Simulation summary

According to r²SCAN, V4Sr5O15 (space group P-3m1) has a maximum local spin moment of 0.000 Bohr magnetons.
At the r²SCAN level, manganese orthotellurate (space group R-3) ((11-20)-plane biaxial strain: -2.25%) (remark: not the ground state) shows a maximum local spin moment of 4.533 Bohr magnetons, a strain energy of 8.732 meV atom⁻¹ and an average in-plane stress (σxx + σyy)/2 (tensile > 0) of -5.048 GPa.
At the rSCAN level, NiFe3Li3O8 (space group R-3m) shows a maximum local spin moment of 4.072 Bohr magnetons.
At the HSE level, La2FeAlO6 (space group Fm-3m) (at 5 GPa) shows a maximum local spin moment of 2.881 Bohr magnetons.
According to HSE, a two-dimensional structure of GaCrBr6 has a maximum local spin moment of 3.055 Bohr magnetons.
At the optB88-vdW level, ordered TiCl1.5I1.5 (space group Amm2) (uniaxial strain ε = -0.5% along [100]) shows a maximum local spin moment of 0.000 Bohr magnetons.
As measured, unstrained MnO2 (P42/mnm) has an ordered moment of 2.34 μB (for Mn). According to GGA-PBEsol, MnO2 (space group Fd-3m) (-0.75% biaxial strain in the (001) plane) has a maximum local spin moment of 2.807 Bohr magnetons, a strain energy of 0.863 meV atom⁻¹ and an average in-plane stress (σxx + σyy)/2 (tensile > 0) of -1.415 GPa.
According to GGA-PBE, Ga2Pd4Co (space group Pnma) has a maximum local spin moment of 1.500 Bohr magnetons.
At the AM05 level, La2FeScO6 (space group P4/mmm) (at 5 GPa) (remark: doubtful) shows a maximum local spin moment of 2.158 Bohr magnetons.
When unstrained MnO (phase not stated) is measured, the ordered moment is 4.58 μB (for Mn, type-II antiferromagnetic phase). At the LDA level, manganese(II) oxide (space group I-4m2) ((001)-plane biaxial strain: +0.75%) shows a maximum local spin moment of 3.321 Bohr magnetons, a strain energy of 0.523 meV atom⁻¹ and an average in-plane stress (σxx + σyy)/2 (tensile > 0) of 1.020 GPa.
As measured, CrNaSe2 (R-3m) has an ordered moment of 2.36 μB (for Cr, powder neutron diffraction). At the WC level, CrNaSe2 (space group R-3m) shows a maximum local spin moment of 2.862 Bohr magnetons.
According to PBE+U, MoMn6Ca4O16 (space group Fmm2) has a maximum local spin moment of 3.720 Bohr magnetons.
At the PBE+U level, K2V8O17 (space group C2/m) shows a maximum local spin moment of 1.230 Bohr magnetons.
According to GGA-PBE, Au3NiHf (space group Pnma) has a maximum local spin moment of 0.000 Bohr magnetons.
Experiment gives SrRuO3 (perovskite, Pnma) an ordered moment of 1.4 μB (for Ru, neutron diffraction). At the HSE level, cubic SrRuO3 (space group Pm-3m) shows a maximum local spin moment of 1.257 Bohr magnetons.
According to rSCAN, Mn2BiScO6 (space group R3) (uniaxial strain ε = +3.6% along [0001]) has a maximum local spin moment of 4.105 Bohr magnetons.